Computed values

At the DFT (r2SCAN) level, tetragonal Al4CdIn11Sb16 [I-4] shows an a-axis lattice constant of 9.097 Å and a c-axis length of 25.93 Å.

At the DFT (r2SCAN) level, tetragonal C2HfN2Ti3 [P4mm] shows an a-axis lattice constant of 3.102 Å, a c-axis length of 8.695 Å, a mass density of 7.423 g cm⁻³, an avg. NN distance rNN of 2.117 Å and a shortest interatomic distance of 2.054 Å.

At the DFT (r2SCAN) level, monoclinic GaNi8Y3 [Cm] shows an a-axis lattice constant of 8.594 Å, a unit-cell edge length b of 4.962 Å and a c-axis length of 8.565 Å.

According to DFT (r2SCAN), the point defect In_Ag (site 3 of 3) in monoclinic Ag5Ba6Ga [C2/m] (1-in-10 replacement) has an a-axis lattice constant of 10.09 Å, a unit-cell edge length b of 17.32 Å, a c-axis length of 5.766 Å, a mean dopant-site bond length (CN = 14) of 3.779 Å and a change in cell volume per atom of 1.126 %.

According to hybrid DFT (HSE06), the point defect P_O (site 2 of 2) in trirutile MgO6Ta2 (1-in-24 replacement) has an a-axis lattice constant of 4.784 Å, a c-axis length of 9.300 Å, a mean dopant-site bond length (CN = 3) of 2.387 Å and a change in cell volume per atom of 3.851 %.

At the DFT (r2SCAN) level, TaSnSe2 [P-6m2] shows an a-axis lattice constant of 3.434 Å, a c-axis length of 9.243 Å, a mass density of 8.051 g cm⁻³, an avg. NN distance rNN of 2.680 Å and a shortest interatomic distance of 2.587 Å.

At the DFT-PBEsol level, Ru substituting for Ag in AgAlS2 [P3m1] (1 in 9) shows an a-axis lattice constant of 3.489 Å, a c-axis length of 6.761 Å, a mean dopant-site bond length (CN = 4) of 2.488 Å and a change in cell volume per atom of -0.300 %.

At the DFT (r2SCAN) level, the point defect Re_Bi (6-fold site) in triclinic BiO2 [P-1] (1-in-12 replacement) shows an a-axis lattice constant of 5.219 Å, a unit-cell edge length b of 5.555 Å, a c-axis length of 6.839 Å, a mean dopant-site bond length (CN = 6) of 1.880 Å and a change in cell volume per atom of -0.350 %.

At the DFT (r2SCAN) level, B substituting for Zn in spinel ZnGa2O4 [Fd-3m] (1 in 8) shows an a-axis lattice constant of 8.293 Å, a mean dopant-site bond length (CN = 4) of 1.574 Å and a change in cell volume per atom of -1.246 %.

At the DFT-PBEsol level, trigonal As2Ga3InN2 [P3m1] shows an a-axis lattice constant of 3.632 Å, a c-axis length of 12.32 Å, a mass density of 5.920 g cm⁻³, an avg. NN distance rNN of 2.162 Å and a shortest interatomic distance of 1.946 Å.

At the DFT (r2SCAN) level, tetragonal In2Pd9Y [P4/mmm] shows an a-axis lattice constant of 4.043 Å and a c-axis length of 12.04 Å.

At the DFT (r2SCAN) level, the point defect Hf_Sc in hexagonal Al3Cu2Sc [P6/mmm] (dopant: Hf, 25%) shows an a-axis lattice constant of 5.192 Å, a c-axis length of 3.971 Å, a mean dopant-site bond length (CN = 18) of 3.167 Å and a change in cell volume per atom of -0.787 %.

According to r2SCAN+rVV10, α-GeSe [Pnma] has an a-axis lattice constant of 11.00 Å, a unit-cell edge length b of 3.795 Å and a c-axis length of 4.563 Å. In experiments on it, a = 10.842, b = 3.839, c = 4.395 Å (295 K, powder XRD, on the paper's own axes).

According to DFT (r2SCAN), the point defect Pb_As in tetragonal As2Pd7Te2Zn [I4/mmm] (1-in-4 replacement) has an a-axis lattice constant of 3.934 Å, a c-axis length of 29.77 Å, a mean dopant-site bond length (CN = 5) of 2.709 Å and a change in cell volume per atom of 1.837 %.

At the DFT (r2SCAN) level, the point defect Cu_Pt in tetragonal CoPt2Zr [P4/mmm] (1-in-16 replacement) shows an a-axis lattice constant of 3.909 Å, a c-axis length of 3.971 Å, a mean dopant-site bond length (CN = 12) of 2.761 Å and a change in cell volume per atom of -0.702 %.

At the DFT-PBEsol level, the point defect Dy_Lu in scheelite-type LuO4V (1-in-4 replacement) shows an a-axis lattice constant of 4.968 Å, a c-axis length of 10.99 Å, a mean dopant-site bond length (CN = 8) of 2.341 Å and a change in cell volume per atom of 1.033 %.

At the DFT (r2SCAN) level, Rb6AlSb3 [P21/m] shows an a-axis lattice constant of 10.71 Å, a unit-cell edge length b of 6.268 Å and a c-axis length of 12.43 Å.

According to DFT (r2SCAN), Ru substituting for Fe in cubic perovskite SrFeO3 [Pm-3m] (1 in 7) has an a-axis lattice constant of 3.852 Å, a mean dopant-site bond length (CN = 6) of 1.943 Å and a change in cell volume per atom of 1.967 %.

At the DFT (r2SCAN) level, tetragonal Al2BaGa2Sr [P4mm] shows an a-axis lattice constant of 4.445 Å and a c-axis length of 8.040 Å.

According to DFT (r2SCAN), the point defect Nb_Mo in double perovskite Ba2CoMoO6 (1-in-4 replacement) has an a-axis lattice constant of 8.067 Å, a mean dopant-site bond length (CN = 6) of 2.009 Å and a change in cell volume per atom of 0.387 %.

According to DFT (r2SCAN), AuIn2 [Fm-3m] has an a-axis lattice constant of 6.579 Å. As measured, it has a = 6.52 Å (fluorite, 298 K).

At the hybrid DFT (HSE06) level, Al4GaP3As2 [Cm] shows an a-axis lattice constant of 20.42 Å, a unit-cell edge length b of 3.931 Å, a c-axis length of 5.550 Å, a mass density of 3.256 g cm⁻³, an avg. NN distance rNN of 2.387 Å and a β angle of the conventional unit cell of 105.8 degrees.

According to DFT (r2SCAN), Nb5Sn [Cmmm] has an a-axis lattice constant of 4.624 Å, a unit-cell edge length b of 13.79 Å, a c-axis length of 3.484 Å, a mass density of 8.715 g cm⁻³, an avg. NN distance rNN of 2.845 Å and a shortest interatomic distance of 2.827 Å.

According to DFT-PBEsol, tetragonal FeMoTi2 [P4/mmm] has an a-axis lattice constant of 3.006 Å, a c-axis length of 6.150 Å, a mass density of 7.395 g cm⁻³, an avg. NN distance rNN of 2.598 Å and a shortest interatomic distance of 2.572 Å.

At the DFT (r2SCAN) level, the point defect Cu_Ir (site 1 of 2) in orthorhombic Co3Ir3NbW [Amm2] (1-in-12 replacement) shows an a-axis lattice constant of 4.296 Å, a unit-cell edge length b of 5.406 Å, a c-axis length of 9.199 Å, a mean dopant-site bond length (CN = 12) of 2.658 Å and a change in cell volume per atom of -0.655 %.

At the r2SCAN+rVV10 level, the point defect Pt_Sn in 4H-S2Sn (1-in-8 replacement) shows an a-axis lattice constant of 3.644 Å, a mean dopant-site bond length (CN = 6) of 2.405 Å and a change in cell volume per atom of -1.929 %.

At the DFT-PBEsol level, a (100) film of Ta3W2Mo (about 8 Å thick (on the ordered crystal's own axes)) shows an a-axis lattice constant of 4.527 Å, a unit-cell edge length b of 7.800 Å, an avg. NN distance rNN of 2.621 Å and a vertical height h between the lowest and highest atoms of 7.065 Å.

At the hybrid DFT (HSE06) level, trigonal CsF6HgSc [P312] shows an a-axis lattice constant of 5.957 Å.

According to DFT (r2SCAN), rhombohedral Nb9S8Se [R3m] (dopants on nearby sites) has an a-axis lattice constant of 9.951 Å, a c-axis length of 19.99 Å and a d_min(Se–Se) of 3.304 Å.

According to DFT (r2SCAN), BaCu2O3 [Cmmm] has an a-axis lattice constant of 3.980 Å, a unit-cell edge length b of 11.54 Å and a c-axis length of 3.899 Å.

According to DFT (r2SCAN), the point defect F_N (next to 2 Nb, 1 Ti and 3 W) in orthorhombic N4NbTiW2 [Amm2] (1-in-12 replacement) has an a-axis lattice constant of 2.881 Å, a unit-cell edge length b of 5.703 Å, a c-axis length of 10.11 Å, a mean dopant-site bond length (CN = 6) of 2.286 Å and a change in cell volume per atom of 2.195 %.

According to DFT (r2SCAN), Y3PtAuAgIn3 [P3] has an a-axis lattice constant of 7.851 Å and a c-axis length of 3.776 Å.